Calculated properties

Crystal & Space group & System & Functional & Result & observed \\
\hline
SrPt$_3$P & I4mm, no. 107 & - & GGA-PBEsol & formation energy -0.82 eV per atom & - \\
Sc$_2$AlO$_3$(BO$_3$) & C2/m, no. 12 & - & r²SCAN & calculated direct band gap 4.75 eV & - \\
BaGa$_2$H$_2$ & P-3m1, no. 164 & - & r²SCAN & mass per unit volume 5.29 g/cm3; cohesive energy per atom 3.03 eV per atom; electronic DOS g(E$_F$) 0.038 per eV per atom & - \\
Li$_2$TlYO$_4$ & I-4m2, no. 119 & - & r²SCAN & high-frequency dielectric constant ε$_∞$ 4.93; wavenumber of the softest optical phonon 42 cm^-1; highest Γ-point phonon frequency including LO–TO splitting 615 cm^-1; frequency ω for in-phase motion of lithium and its periodic copies 260 cm^-1 & - \\
HfZrN2I2 & Pmm2 & temperature: 300, carriers: holes, doping: 19 & strained cells' stresses (r2SCAN+D4) & longitudinal modulus used as AMSET input 73 GPa & - \\
D022 titanium trialuminide & I4/mmm, no. 139 & - & GGA-PBEsol & atomic volume 15.6 Å3/atom & - \\
Ba$_3$Hf$_2$SbO$_9$ & P3m1, no. 156 & - & r²SCAN & mass per unit volume 7.71 g/cm3; E$_{hull}$ (compound itself excluded from the hull) 35 meV/atom; cohesive energy per atom 6.29 eV per atom & - \\
germanium(II) bromide & P-3m1, no. 164 & - & r²SCAN & high-frequency dielectric constant ε$_∞$ 5.61 & - \\
MoCoMg$_2$O$_6$ & R3 & - & a learned potential, quasi-harmonic to first order, on a structure that the potential relaxed and DFT didn't & direction-averaged linear CTE at room temperature (MLIP) 10.6 10⁻⁶/K; mean linear thermal expansion coefficient from 300 to 1000 K predicted by a machine-learning potential 12.1 10⁻⁶/K; thermodynamic Grüneisen parameter at room temperature computed with a machine-learned interatomic potential 1.44; α$_V$ K$_T$ (300 K, ML potential) 4.27 MPa/K; α$_a$(300 K) from a machine-learned interatomic potential 10.5 10⁻⁶/K; MLIP-predicted axial thermal expansion coefficient α$_b$ at room temperature 10.5 10⁻⁶/K & - \\
silver aluminum ditelluride & Pmc2$_1$, no. 26 & - & GGA-PBE & calculated band-gap energy 0.66 eV & AgAlTe2 (I-42d): band gap = 2.3 eV \\
Y$_2$Ir$_2$Ge$_3$As & Immm, no. 71 & - & r²SCAN & atomic volume 19.0 Å3/atom & - \\
AuSn$_3$Sb$_6$ & R-3m, no. 166 & - & r²SCAN & formation energy 0.02 eV per atom & - \\
BaPo(BO$_3$)$_2$ & R-3, no. 148 & - & r²SCAN & formation energy -2.34 eV per atom & - \\
Pd3CuIn2 & P-3m1 & - & GGA-PBEsol & formation energy -0.43 eV per atom & - \\
DyBi2O4I & P4/mmm & - & self-consistent phonons (a learned potential corrected by PBEsol, on DFT's structure as the potential relaxed it when warm) & atomic volume at room temperature from SCPH with a PBEsol-corrected machine-learning potential 18.22 Å3/atom; lattice anharmonicity σ from SCPH at room temperature, structure optimised using a machine-learned force field with a PBEsol correction 0.28 & volume = 18.23 Å³/atom (diffraction) \\
K$_2$GeCl$_6$ & P6$_3$mc, no. 186 & - & HSE06 & calculated band-gap energy 3.54 eV & - \\
Sb$_4$O$_5$ & Imm2, no. 44 & - & an independent-particle absorption spectrum (r2SCAN, shifted to HSE06's gap) & refractive-index anisotropy at 589 nm 0.008; 589 nm refractive index 2.29; calculated blueshift of the optical absorption onset from the electronic band gap 0.08 eV & - \\
cadmium carbodiimide & R3m, no. 160 & - & r²SCAN & mass per unit volume 4.02 g/cm3; E$_{hull}$ (compound itself excluded from the hull) 125 meV/atom; cohesive energy per atom 4.46 eV per atom & - \\
thallium monofluoride & Fm-3m, no. 225 & - & r2SCAN+rVV10 & net magnetization 0.00 μB/atom & - \\
KCu$_3$Se$_2$ & P-3m1, no. 164 & - & r²SCAN & atomic volume 25.4 Å3/atom & - \\
TlIrO3 & R-3 & - & r2SCAN, from the optical spectrum & Drude plasma energy ħω_p 1.06 eV & - \\
NaCaPt$_2$P$_2$ & P-6m2, no. 187 & wavelength: 633, thickness: 10 & GGA-PBEsol & C* 9; fraction of incident solar radiation absorbed by a flat surface 43 %; light transmittance τ$_v$ of a layer of thickness 10 nm under daylight illumination 50 %; width of the hyperbolic energy window 1.05 eV; reflectance difference between polarizations at 633 nm 58 points & - \\
RbMgBO$_3$ & P2$_1$3, no. 198 & - & HSE06 & calculated band-gap energy 6.28 eV & - \\
Zn$_2$Se$_4$O$_9$ & P-1, no. 2 & - & r²SCAN & net magnetization 0.00 μB/atom & - \\
RbHI2 & I4/mcm & - & HSE06 & calculated direct band gap 4.83 eV & - \\
bismuth thioiodide & P4/nmm, no. 129 & - & r2SCAN+rVV10 & effective mass of electrons 0.19 m0 & - \\
K$_2$BeSnSb$_2$ & R3m, no. 160 & - & r²SCAN & mass per unit volume 3.87 g/cm3; E$_{hull}$ (compound itself excluded from the hull) 25 meV/atom & - \\
barium thiocyanate & C2/c, no. 15 & - & r²SCAN & high-frequency dielectric constant ε$_∞$ (r2SCAN) 3.19 & - \\
selenium disulphide & P-3m1, no. 164 & - & HSE06 & calculated direct band gap 1.21 eV & - \\
RbAgTe & P4/nmm, no. 129 & - & a calculation of effective masses (r2SCAN on HSE06+D3's structure, without spin-orbit coupling) & hole effective mass in the lightest direction 0.44 m0; effective hole mass m$_h$* along the direction of largest mass 28.72 m0; separation ΔE between the top valence band and the next lower band at the hole band edge 0.00 eV; minimum energy separation to the next conduction band for states near the CBM 0.33 eV; smallest separation ΔE$_{min}$ to the next band for near-edge hole states 0.00 eV & - \\
Al$_4$CrO$_5$(OH)$_5$ & Pnma, no. 62 & - & r2SCAN+rVV10, at 0 K, by one route & spontaneous electric polarisation (P$_s$) 0.0 μC/cm2 & - \\
MgIn$_2$SnP$_4$ & Pmn2$_1$, no. 31 & - & r2SCAN+rVV10 & calculated E$_P$ at the smallest direct gap 3.63 eV; calculated blueshift of the optical absorption onset from the electronic band gap 0.11 eV & - \\